At the SevenNet-l3i5 (machine-learned potential) level, antiperovskite Fe3AlC (-0.75% equibiaxial strain in (110)) shows an atomic volume of 11 Å³/atom.
According to SCAN, CuAu-ordered Ga2SbAs [P-4m2] has an atomic volume of 26 Å³/atom.
At the LDA level, a freestanding sheet of ordered AlSe0.5S0.5 shows an IP of 6.1 eV.
According to PBEsol, γ-HMnO2 [P21/c] (+1.5% shear strain between [100] and [010]) has a harmonic mean of the directional hole effective masses of 1.697 m₀, a largest local spin magnetic moment μ_spin of 3.463 μB, a total energy per atom referenced to zero strain of 0.397 meV atom⁻¹ and a shear stress component of 1.018 GPa.
According to revPBE, Nb2O5 [Cmmm] (-1.2% uniaxial strain along [100]) (remark: doubtful: it includes the strain energy of another functional's geometry) has a total energy per atom referenced to zero strain of 4.006 meV atom⁻¹.
At the PBE level, GaN (at 3 GPa) shows an atomic volume of 12 Å³/atom. Experimentally, GaN (P63mc) at ambient pressure has a volume of 11.52 Å³/atom (diffraction).
At the PET-OMat-S (machine-learned potential) level, Ag3Cu3In2 [Pmm2] shows an atomic volume of 17 Å³/atom.
At the rigid-ion Morse (force field) level, BaTiO3 [Amm2] (+1% uniaxial strain along [010]) (remark: doubtful) shows an atomic volume of 13 Å³/atom. In the lab, unstrained BaTiO3 (Amm2) shows a volume of 12.85 Å³/atom (diffraction).
According to r2SCAN, LiOsPb2O6 [Fm-3m] has a formation energy per atom of -1.3 eV atom⁻¹.
At the HSE06 level, a freestanding sheet of PtSe2 shows a calculated bandgap of 2.0 eV.
According to r2SCAN, SrMn2O5 [C2] has a largest local spin magnetic moment μ_spin of 3.000 μB.
At the GW (G0W0 from PBE) level, CrSi2 [P6422] (uniaxial [0001] strain of -1.2%) shows a calculated lowest direct bandgap of 0.656 eV. When unstrained CrSi2 (P6222) is measured, the smallest direct gap is 0.67 eV (optical absorption).
At the PBE0 level, Li2ZnZrH8 [P-1] (at 5 GPa) shows a calculated lowest direct bandgap of 3.738 eV.
At the MACE-MPA-0 (machine-learned potential) level, CdBi2O6 [P42/mnm] shows a bulk modulus K of 106 GPa.
At the revPBE level, ScBi2FeO6 [R3] (remark: doubtful) shows a CBM effective mass of 3.74 m₀.
According to PBE, HgBi2 [Fmmm] has a density of electronic states g(E) within roughly 0.4 eV on either side of the Fermi level of 0.391 states/eV per atom and an ω_max(Γ) of the simulation cell of 101.8 cm^-1.